Computed values

P2-sodium cobalt oxide (No. 194) | r2SCAN+U | hole eff. mass (ab plane): 3.5 mₑ | hole effective mass along the c axis: 3.0 mₑ
trigonal RhLiKF₆ (No. 149) | r2SCAN meta-GGA | μ_0M_s: 0.086 T
rhombohedral lithium tin trichloride (LiSnCl₃) (No. 161) | r2SCAN+rVV10 | atomic volume: 24.3 Å³/atom
orthorhombic Pt₂Sb (No. 36) | r2SCAN meta-GGA | intraband plasma frequency: 4.79 eV | √⟨v_F²⟩: 6.05 ×10⁵ m/s | ρ0 × λ: 14.1 ×10⁻¹⁶ Ω m² | min. plasma freq.: 3.89 eV | highest plasma frequency ωp in any direction: 5.39 eV | ρλ product along the best axis: 10.8 ×10⁻¹⁶ Ω m²
La2InSn (Imma) | r2SCAN meta-GGA | mass per unit volume: 7.03 g/cm3
tetragonal Ga₂Au₂Y (No. 129) | r2SCAN meta-GGA | imaginary part of the interband dielectric function at 3 eV: 11 | imaginary part of the interband dielectric function at 5 eV: 6.8
triclinic FeRbAs₂O₇ (No. 2) | r2SCAN+U | energy separation to the next valence band of the same spin: 0.00 eV
monoclinic tungsten diselenide (WSe₂) (No. 12) | r2SCAN+rVV10 | electronic DOS at the Fermi energy: 0.13 per eV per atom
orthorhombic AuRh₅Hf₂ (No. 55) | r2SCAN meta-GGA | imaginary part of the interband dielectric function at 0.5 eV: 52 | imaginary part of the interband dielectric function at 0.75 eV: 48 | imaginary part of the interband dielectric function at 1 eV: 37 | imaginary part of the interband dielectric function at 1.25 eV: 31 | imaginary part of the interband dielectric function at 1.5 eV: 24 | imaginary part of the interband dielectric function at 2 eV: 15
orthorhombic Ag₆Y₅Sr (No. 65) | r2SCAN meta-GGA | R(450 nm): 37 % | R(550 nm): 34 % | R(633 nm): 52 % | R(650 nm): 56 %
tetragonal YbN₂H₄ (No. 141) | r2SCAN meta-GGA | CIELAB lightness L*: 40 | CIELAB a*: -3 | CIELAB b*: 13 | CIELAB chroma: 13
Mn3Al9Ge (P63/mmc) | r2SCAN meta-GGA | electronic DOS at the Fermi energy: 0.50 per eV per atom
monoclinic UNaI₄ (No. 12) | r2SCAN+rVV10 | E above hull: 49 meV/atom | atomization energy per atom: 3.43 eV per atom | mass per unit volume: 5.14 g/cm3 | heat of formation with spin-orbit effects included: -1.236 eV per atom
C8H18Cd2Cl4N2O6 (P21/c) | r2SCAN+rVV10 | dNN(H–O): 0.98 Å | dNN(N–H): 1.05 Å | dNN(H–C): 1.09 Å | dNN(C–O): 1.25 Å | dNN(Cd–O): 2.28 Å | dNN(H–Cl): 2.46 Å
rhombohedral calcium selenide (CaSe) (No. 160) | r2SCAN+rVV10 shifted to the HSE06 gap | ordinary-ray index of refraction at a wavelength of 589 nm: 2.34 | index of refraction for c-polarized light (589 nm): 2.44 [experiment: CaSe (B1, Fm-3m): refractive index = 2.274 (at 589 nm)]
hexagonal magnesium oxide (MgO) (No. 194) | r2SCAN meta-GGA | mean atoms-in-molecules (AIM) charge on Mg: 1.74 e | mean atoms-in-molecules (AIM) charge on O: -1.74 e
hexagonal silica (SiO₂) (No. 182) | r2SCAN meta-GGA | electron density-of-states effective mass: 0.57 mₑ | effective DOS Nc (T = 300 K): 1.1e+19 cm⁻³ | energy separation between the two lowest conduction bands: 1.83 eV | valence-band hole effective mass: 2.7 mₑ | hole density-of-states effective mass: 4.5 mₑ | effective density of states for holes at T = 300 K: 2.4e+20 cm⁻³
monoclinic Sn₂La₈Ge (No. 12) | r2SCAN meta-GGA | ΔEf: -0.55 eV per atom
LuCoO3 perovskite (Pnma) | r2SCAN+U shifted to the HSE06 gap | RI (long-wavelength limit): 2.36 | high-frequency dielectric constant: 5.55 | real part of the complex refractive index at 589 nm: 2.47 | long-wavelength birefringence: 0.047 | birefringence at a wavelength of 589 nm: 0.061 | Abbe's number: 14
La8Ru2In (C2/m) | r2SCAN meta-GGA | dNN(La–Ru): 2.84 Å | NN La–La separation: 3.20 Å | dNN(La–In): 3.52 Å
Zr2Ni2Cu (Immm) | r2SCAN meta-GGA | Vzz(Zr): -1.72 ×10²¹ V/m² | EFG asymmetry parameter η at the Zr site: 0.72 | Zr quadrupolar coupling magnitude: 7.31 MHz | highest Zr NQR frequency: 2.02 MHz | Vzz(Ni): 5.08 ×10²¹ V/m² | EFG asymmetry parameter η at the Ni site: 0.36
LaNi2Al (Pmmn) | r2SCAN meta-GGA | Ni quadrupolar coupling magnitude: 27.9 MHz | highest Ni NQR frequency: 14.1 MHz | Vzz(Al): 3.15 ×10²¹ V/m² | EFG asymmetry parameter η at the Al site: 0.34 | Al quadrupolar coupling magnitude: 11.2 MHz | highest Al NQR frequency: 3.28 MHz
monoclinic GaNi₂La₂ (No. 15) | r2SCAN meta-GGA | width of the hyperbolic region: 0.00 eV | mean imaginary part of the interband dielectric function from 800 to 2500 nm: 44
TiIr4Zn2Ge (P4/mmm) | r2SCAN meta-GGA | CIELAB lightness L*: 76 | CIELAB a*: -2 | CIELAB b*: -4 | CIELAB chroma: 5
hexagonal Al₃CoTi₃Si₂ (No. 189) | r2SCAN meta-GGA | dNN(Co–Al): 2.41 Å | dNN(Al–Si): 2.48 Å | dNN(Ti–Co): 2.59 Å
monoclinic ZnPd₂Si₂ (No. 12) | r2SCAN meta-GGA | Pd 4d electron count per atom (filled states): 9.3 | centroid of the occupied Pd 4d PDOS (EF = 0): -4.06 eV | Zn 3d electron count per atom (filled states): 10 | centroid of the occupied Zn 3d PDOS (EF = 0): -7.50 eV | Si 3p electron count per atom (filled states): 2.9 | centroid of the occupied Si 3p PDOS (EF = 0): -4.04 eV
InS (I4/mmm) | HSE06 hybrid DFT | theoretical minimum direct band gap: 1.66 eV | theoretical Eg^SOC: 0.62 eV [experiment: InS (orthorhombic, Pnnm): smallest direct gap = 2.58 eV (single crystal, 10 K, optical absorption), band gap = 1.9 eV]
tetragonal Ir₄Nb₃Ti (No. 123), 193Ir Mössbauer spectroscopy | r2SCAN meta-GGA | average Mössbauer isomer shift (IS) referenced to iridium metal: 1.16 mm/s
monoclinic ordered SrHf₀.₅Zr₀.₅As₂ (No. 10) | r2SCAN meta-GGA | atomic volume: 24.8 Å³/atom
triclinic LiMnO₅P (No. 2) | r2SCAN+U | elastic stiffness C45: 19.2 GPa | elastic stiffness C46: -0.8 GPa | elastic stiffness C56: 8.1 GPa
triclinic C₁₃H₁₃FN₂O₃ (No. 2) | r2SCAN+rVV10 | electron effective mass me* at 2° to [11̄0]: 14 mₑ
tetragonal SnIn₃La₁₂ (No. 123) | r2SCAN meta-GGA | compression modulus: 37 GPa